{"compound": "wurtzite AlAs", "space_group": "P6_3mc", "system": "+1.5% uniaxial strain along [1-100]", "experimental value": "unstrained AlAs (F-43m): volume 22.67 Å³/atom (diffraction)", "method": "CHGNet 0.3.0 (machine-learned potential)", "mean atomic volume [Å³/atom]": 23.6}
{"compound": "MgInAlO4", "space_group": "R3m", "method": "MACE-MPA-0 (machine-learned potential)", "bulk elastic modulus [GPa]": 154}
{"compound": "NbVN2", "space_group": "P3m1", "system": "-1% uniaxial strain along [1-100]", "method": "DFT (PBE)", "mean atomic volume [Å³/atom]": 11.9}
{"compound": "Fe2CoNi", "space_group": "P4/mmm", "method": "PET-OMat-S (machine-learned potential)", "minimum optical phonon frequency ω_min at the Γ point (imaginary modes negative) [cm-1]": 181.3}
{"compound": "Al3GaAs4", "space_group": "P3m1", "method": "GFN1-xTB (tight binding)", "bulk elastic modulus [GPa]": 65}
{"compound": "MnCrGa2", "space_group": "Fm-3m", "method": "MACE-MPA-0 (machine-learned potential)", "remark": "without LO-TO splitting", "top zone-centre optical mode [cm-1]": 182}
{"compound": "Ba2ZrPbO6", "space_group": "P4/mmm", "system": "-1% uniaxial strain along [001]", "method": "DFT (PBEsol)", "CBM effective mass [m_0]": 0.21}
{"compound": "Sr2HfZrO6", "space_group": "I4/m", "method": "r2SCAN meta-GGA", "remark": "without LO-TO splitting", "top zone-centre optical mode [cm-1]": 819}
{"compound": "MgAl", "space_group": "R-3m", "method": "DFT (PBE)", "remark": "doubtful", "mean Fermi speed [10⁵ m/s]": 12.02}
{"compound": "Rb2K2Ni2O5", "space_group": "P21/c", "method": "PBE+U", "formation energy from the elements [eV atom⁻¹]": -1.29}
{"compound": "hcp Co", "system": "+0.8% biaxial strain in the (0001) plane", "experimental value": "unstrained Co (P63/mmc): ordered moment 1.71 μB (powder, for Co)", "method": "WC", "density of electronic states g(E) within roughly 0.2 eV on either side of the Fermi level [states/eV per atom]": 0.823, "spin polarization near E_F [%]": -62.79, "largest local spin magnetic moment μ_spin [μ_B]": 1.602}
{"compound": "Mg2ZnO3", "space_group": "P-3m1", "system": "+3% uniaxial strain along [0001], other dimensions held", "method": "DFT (PBEsol)", "CBM effective mass [m_0]": 0.28}
{"compound": "TaVN2", "space_group": "P-6", "system": "+0.75% uniaxial strain along [1-100]", "method": "r2SCAN meta-GGA", "remark": "doubtful", "density of electronic states g(E) within roughly 0.4 eV on either side of the Fermi level [states/eV per atom]": 0.275}
{"compound": "InNbC2", "space_group": "P6_3mc", "system": "+2.4% biaxial strain in the (11-20) plane", "method": "DFT (PBEsol)", "directionally averaged hole effective mass (harmonic mean) [m_0]": 1.762, "strain-induced change in total energy [meV atom⁻¹]": 11.96, "direction-averaged in-plane stress σ_ip (positive for tension) [GPa]": 5.346}
{"compound": "W2Mo", "space_group": "P-3m1", "system": "+1.5% biaxial strain in the (0001) plane, other dimensions held", "method": "EAM (force field)", "remark": "without LO-TO splitting", "top zone-centre optical mode [cm-1]": 230}
{"compound": "ZrSi2NbN4", "space_group": "Cmmm", "method": "LDA (VWN)", "density of electronic states g(E) within roughly 0.2 eV on either side of the Fermi level [states/eV per atom]": 0.393}
{"compound": "Cd2HgS3", "space_group": "I-4m2", "system": "-1% biaxial strain in the (001) plane", "method": "PET-OMat-S+D3(BJ) (machine-learned potential)", "minimum optical phonon frequency ω_min at the Γ point (imaginary modes negative) [cm-1]": 28.03}
{"compound": "TiWSi4", "space_group": "F222", "system": "-0.8% biaxial strain in the (001) plane", "method": "PET-OMAD-S (machine-learned potential)", "mean atomic volume [Å³/atom]": 13.4}
{"compound": "CdHgBr4", "system": "two-dimensional crystal", "method": "HSE06@PBE", "EA [eV]": 4.61}
{"compound": "V2SiN2S2", "space_group": "P-6m2", "system": "-2.4% biaxial strain in the (0001) plane", "method": "MACE-MPA-0 (machine-learned potential)", "remark": "without LO-TO splitting", "top zone-centre optical mode [cm-1]": 831}
{"compound": "BaPbZr2O6", "space_group": "Pmm2", "system": "+3% biaxial strain in the (100) plane", "method": "DFT (PBEsol)", "remark": "doubtful", "directionally averaged hole effective mass (harmonic mean) [m_0]": 1.459}
{"compound": "α-TeO2", "space_group": "P4_12_12", "system": "-3.6% uniaxial strain along [110]", "method": "r2SCAN meta-GGA", "directionally averaged hole effective mass (harmonic mean) [m_0]": 1.647, "strain-induced change in total energy [meV atom⁻¹]": 7.798, "tension-positive uniaxial stress [GPa]": -4.540}
{"compound": "SnSiO4", "space_group": "C2", "system": "-1.5% biaxial strain in the (100) plane", "method": "DFT (PBE)", "CBM effective mass [m_0]": 0.63}
{"compound": "TiMoCu4", "space_group": "F-43m", "method": "DFT (PBEsol)", "formation energy from the elements [eV atom⁻¹]": 0.13}